[GGA-PBEsol] RbSb (010) surface in P21/c, 10.7 Å thick film: γ_surf = 0.33 J/m2
[GGA-PBEsol] NiAs-type TiS, S-site Se, 4.17% Se-doped: mean density of states in a window of roughly ±0.4 eV centred on E_F = 0.561 states/eV per atom
[HSE06 hybrid DFT] CaPbHf2O6 in Imm2: calculated largest eigenvalue gap in the neighborhood of the Fermi level = 4.492 eV, calculated HOMO-LUMO energy gap ΔE_HL = 4.492 eV
[GGA-PBEsol] PdBiSe in P213: mean density of states in a window of roughly ±0.4 eV centred on E_F = 0.411 states/eV per atom
[GGA-PBEsol] Ta2NbCr5N4 in P4mm (remark: doubtful): mean density of states in a window of roughly ±0.4 eV centred on E_F = 0.410 states/eV per atom, spin polarization ratio near the Fermi energy = 6.52 %, largest local magnetic moment (spin contribution) = 1.964 μB
[r2SCAN meta-GGA] Cu2ZnSiSe4 in Pmn21, Si-site Ag, on 1 of 4 sublattice sites: unit-cell parameter a = 7.816 Å, unit cell dimension b = 6.775 Å, c-axis length = 6.492 Å, ⟨d⟩ from the doped site to its 4 NNs = 2.544 Å, volume change per atom = 1.693 %
[HSEsol] Hf2TaSe6 in R-3, 2D slab, 1L (remark: doubtful): work function φ = 5.00 eV
[HSE06 hybrid DFT] SnGe11 in P1: mean density of states in a window of roughly ±0.4 eV centred on E_F = 0.014 states/eV per atom
[DD-RSH-CAM] Ba2TiOF6 in Cc: calculated largest eigenvalue gap in the neighborhood of the Fermi level = 8.383 eV, calculated HOMO-LUMO energy gap ΔE_HL = 8.383 eV
[GGA-PBEsol] Ti9ZnIn2 in P4/mmm, neutral In vacancy, 24-atom cell: mean density of states in a window of roughly ±0.4 eV centred on E_F = 1.385 states/eV per atom
[r2SCAN meta-GGA] Sr2Au in I4/mcm, Zn substituting for Au, 1 in 8: mean density of states in a window of roughly ±0.4 eV centred on E_F = 0.772 states/eV per atom
[MS-B86bl] FrPbCO3F (11-20) surface in P-6m2, 13.5 Å thick film (remark: doubtful: it includes the strain energy of another functional's geometry): γ_surf = 0.05 J/m2
[HSE06 hybrid DFT] SrCaMg4As2P2 in Cmmm: ΔE_f = -0.90 eV atom⁻¹
[r2SCAN meta-GGA] Hf2Nb3C2N3 (100) surface in C2/m, 13.8 Å thick film: γ_surf = 3.70 J/m2
[GGA-PBEsol] MgZr5In6 in P-1, neutral Zr vacancy (next to 8 In, 1 Mg and 3 Zr), cell size N_atoms = 24: mean density of states in a window of roughly ±0.4 eV centred on E_F = 0.598 states/eV per atom
[HSE06 hybrid DFT] Cd3S2Te (11-20) surface in P3m1, 8.5 Å thick film: calculated minimum direct band gap = 2.211 eV
[HSEsol] Pb2SeTe (100) surface in Pmn21, 11.1 Å thick film (remark: doubtful: the cells may differ in a second way, such as a distortion that only some of them made, so their differences needn't come from the stated change): calculated minimum direct band gap = 1.187 eV [experimental value: bulk PbSe0.5Te0.5 (alloy, Fm-3m): band gap 0.3 eV (300 K, optical gap)]
[r2SCAN meta-GGA] BaPd2P2 in Cmme, Pd-site Ni (4-fold site), on 1 of 12 sublattice sites: substitutional energy = 0.38 eV
[HSE06 hybrid DFT] Ti2MoPd (110) surface in Fm-3m, 4.4 Å thick film: work function φ = 4.27 eV
[HISS+SOC] Au2SnBi (100) surface in Pmmn, 4.4 Å thick film: calculated band gap = 0.00 eV
[TASK] CaMg2S3 in P-3m1, neutral Ca vacancy, cell size N_atoms = 24 (remark: doubtful: the moment doesn't fit the electron count, so bands are partly filled on this k-mesh): net magnetic moment of the simulation cell (spin only) = 1.822 μB, largest local magnetic moment (spin contribution) = 0.151 μB
[r2SCAN+D3(BJ)] KLa2TaO6 in R3, K-site Ba, on 1 of 4 sublattice sites: net magnetic moment of the simulation cell (spin only) = 1 μB, largest local magnetic moment (spin contribution) = 0.247 μB
[DFT-LDA] MgNi4Ga3 (10-10) surface in R-3m, 5.9 Å thick film: mean density of states in a window of roughly ±0.2 eV centred on E_F = 0.602 states/eV per atom
[SevenNet-0 (machine-learned potential)] Sc2Zr2N3 (001) surface in C2/m, 5.4 Å thick film: γ_surf = 1.28 J/m2
[HSEsol] HfIrCoIn in F-43m: calculated band gap = 0.00 eV
[r2SCAN+D3(BJ)] ZrTiSe4 in C2/m: unit-cell parameter a = 13.74 Å, unit cell dimension b = 3.670 Å, c-axis length = 6.359 Å
[GGA-PBEsol] AgZnAlSe3 in P1: bulk modulus B_0 = 62 GPa
[HSE06 hybrid DFT] Ca3SnF2 in Cmcm, Ca-site Na (4-fold site), on 1 of 12 sublattice sites (remark: doubtful: it includes the strain energy of another functional's geometry): substitutional energy = 1.44 eV
[SevenNet-l3i5 (machine-learned potential)] K3LaF6 (010) surface in C2/m, 6.7 Å thick film: γ_surf = 0.25 J/m2
[r2SCAN meta-GGA] Pb2CdS3 (001) surface in Immm, 6.1 Å thick film: valence band maximum below the vacuum level = 4.36 eV
[GGA-PBEsol] Sc3As2Se in Immm, (001) surface, 11.5 Å film: work function φ = 4.00 eV
[r2SCAN meta-GGA] CuGaSnSe4 in I-4, neutral Cu antisite on the Ga site, cell size N_atoms = 35: mean radial displacement of the defect's first coordination shell (positive outward) = -0.036 Å, maximum displacement of a host atom from its unrelaxed position = 0.067 Å